At the DFT-PBE level, lead ferrotantalate (Pb₂FeTaO₆) (Pmm2, #25) ((010)-plane biaxial strain: -2%) (remark: not the ground state) shows an average DOS within approximately ±0.2 eV of the Fermi level of 0.271 states/eV per atom, an electron spin polarization in an energy window around EF of -55.92 %, a largest atomic spin magnetic moment of 3.434 μB, a strain energy of 6.419 meV per atom and an average in-plane normal stress (+ tensile, − compressive) of -4.002 GPa. In the lab, unstrained Pb2FeTaO6 (alloy, R3m) shows an ordered moment of 3.08 μB (for Fe, 10 K, neutron powder diffraction).
At the MACE-MPA-0 (machine-learned potential) level, CoNi₂B₃ (C2/m, #12) shows a frequency of the lowest Γ-point optical mode (negative values denote imaginary frequencies) of 131.5 cm-1.
According to DFT-PBE, VZn₃ (Pm3̄m, #221) has a cell volume per atom of 14 Å³/atom. Experiment gives it a volume of 14.24 Å³/atom (diffraction).
According to DFT-PBE, NaMgBO3 (C2/c) (+0.5% uniaxial strain along [100]) has a low-frequency dielectric constant of 9.
At the GFN1-xTB (tight binding) level, 2H-WSe2 (P63/mmc) (at 6 GPa) shows a theoretical band gap of 0.7 eV. In the lab, WSe2 (P63/mmc) at ambient pressure shows a band gap of 1.2 eV (indirect).
At the DFT (LDA) level, In₂CS (R3m, #160) shows a frequency of the lowest Γ-point optical mode (negative values denote imaginary frequencies) of 66.77 cm-1.
According to DFT-r2SCAN, a sheet of ZrMo2O8 has an EA of 5.5 eV.
According to MACE-MPA-0+D3(BJ) (machine-learned potential), lutetium orthoniobate (LuNbO₄) (P2/c, #13) ((001)-plane biaxial strain: -0.75%) has a strain energy of 1.183 meV per atom and an average in-plane normal stress (+ tensile, − compressive) of -2.191 GPa.
According to DFT-r2SCAN, ordered Zr₀.₅Ti₀.₅TaSi (Amm2, #38) (under 9 GPa) has an average DOS within approximately ±0.2 eV of the Fermi level of 0.709 states/eV per atom.
At the revPBE level, Ti₃Hg (Pm3̄m, #221) shows an average DOS within approximately ±0.2 eV of the Fermi level of 1.230 states/eV per atom and a Fermi-surface average of vF of 2.217 10⁵ m/s.
At the PET-OMAD-S (machine-learned potential) level, ordered NiSi₀.₂₅Ge₀.₇₅ (Pm, #6) (+2% uniaxial strain parallel to [010]) shows a strain energy of 0.944 meV per atom and a uniaxial stress (tension positive) of 1.235 GPa.
At the DFT-PBE level, ZnLa2TiO6 (R-3) shows a theoretical density of 6.416 g/cm^3, an average distance from each atom to its closest neighbor of 2.067 Å, a cell parameter a of 5.676 Å, a c-axis length of 13.55 Å and an avg. NN distance at the Zn site (6 neighbors) of 2.114 Å.
At the HSE06@PBE level, Li₈GeO₆ (P6₃cm, #185) shows a theoretical band gap of 5.4 eV.
At the DFT-PBEsol level, CoNi₂Pd (P3m1, #156) shows an average DOS within approximately ±0.2 eV of the Fermi level of 1.406 states/eV per atom, a Fermi-surface average of vF of 2.425 10⁵ m/s, an electron spin polarization in an energy window around EF of -75.14 %, a largest atomic spin magnetic moment of 1.818 μB, a Drude ħω_p (rms average over x, y and z) of 5.928 eV and a basal-plane Drude plasma energy ħω_p of 6.208 eV.
At the vdW-DF-cx level, WTi₃O₈ (P2/m, #10) (+0.75% shear, axes [010] and [001]) (remark: doubtful) shows an average DOS within approximately ±0.4 eV of the Fermi level of 0.398 states/eV per atom.
According to DFT-PBEsol, L12 Ni3Fe (Pm-3m) has an average DOS within approximately ±0.2 eV of the Fermi level of 0.710 states/eV per atom, a Fermi-surface average of vF of 3.388 10⁵ m/s, an electron spin polarization in an energy window around EF of -58.72 % and a largest atomic spin magnetic moment of 2.863 μB. When it is measured, the ordered moment is 2.75 μB (for Fe, neutron diffraction).
At the DFT-PBEsol level, an atomically thin sheet of yttrium triiodide (YI₃) (same cell size and shape as SbI₃) (remark: doubtful) shows a hole effective mass mh* harmonically averaged over directions of 0.576 mₑ.
According to GFN1-xTB (tight binding), HfSi₅N₈ (R3̄m, #166) (remark: doubtful) has an electron band mass of 2.84 mₑ.
According to DFT-PBEsol, Li₄SrSe₂I₂ (P4/mmm, #123) (+1% uniaxial strain parallel to [110]) has a hole effective mass mh* harmonically averaged over directions of 0.664 mₑ, a strain energy of 0.350 meV per atom and a uniaxial stress (tension positive) of 0.419 GPa.
At the DFT-PBEsol level, PtNi₃Si₄ (Pm, #6) ((001) biaxial strain, ε∥ = +1.5%, ε⊥ = 0) shows an average DOS within approximately ±0.2 eV of the Fermi level of 0.270 states/eV per atom, a strain energy of 7.346 meV per atom and an average in-plane normal stress (+ tensile, − compressive) of 6.116 GPa.
According to DFT (LDA), Sn2S3Se (P2/m) has a theoretical band gap of 0.7 eV.
According to DFT-PBE, In2AlSb3 (P3m1) has a cell volume per atom of 34 Å³/atom.
According to PBE+rVV10L, elemental gallium-I ((100)-plane biaxial strain: +1.2%) has an average DOS within approximately ±0.2 eV of the Fermi level of 0.216 states/eV per atom, a strain energy of 1.259 meV per atom and an average in-plane normal stress (+ tensile, − compressive) of 0.805 GPa.
At the rev-vdW-DF2 level, CrS2 (P-3m1) shows a cell parameter a of 3.307 Å, a c-axis length of 5.306 Å, a theoretical density of 3.836 g/cm^3, an average distance from each atom to its closest neighbor of 2.339 Å and a minimum pair distance r_min around Cr sites of 2.339 Å.
At the MS2 level, cuprite (red copper oxide) shows a hole effective mass mh* harmonically averaged over directions of 0.355 mₑ. As measured, it has a hole mass of 0.58 m_e (cyclotron resonance).
According to DFT-PBE, PdNiGeSi (P4mm, #99) has a cell volume per atom of 14 Å³/atom.
According to rev-vdW-DF2, ordered Nb₀.₅Ta₀.₅N (P3̄m1, #164) has a cell volume per atom of 11 Å³/atom.
According to GFN1-xTB (tight binding), Ga₂AlAs₃ (P4̄m2, #115) (P4̄m2 site ordering, fraction of unlike pairs = 44%) has a cell volume per atom of 23 Å³/atom.
At the revPBE+D3(BJ) level, CdI2-type stannic selenide ((0001) biaxial strain, ε∥ = +2.4%, ε⊥ = 0) shows a frequency of the lowest Γ-point optical mode (negative values denote imaginary frequencies) of 128.2 cm-1.
At the PBE+D3(BJ) level, MgSn₅O₆ (Pm, #6) shows an electron band mass of 0.49 mₑ.
According to DFT-PBE, Ca₂SbVO₆ (I4/m, #87) has a cell volume per atom of 12 Å³/atom.
According to DFT (LDA), cubic magnesium dioxide (remark: without LO-TO splitting) has a highest Γ-point phonon frequency of 929 cm-1.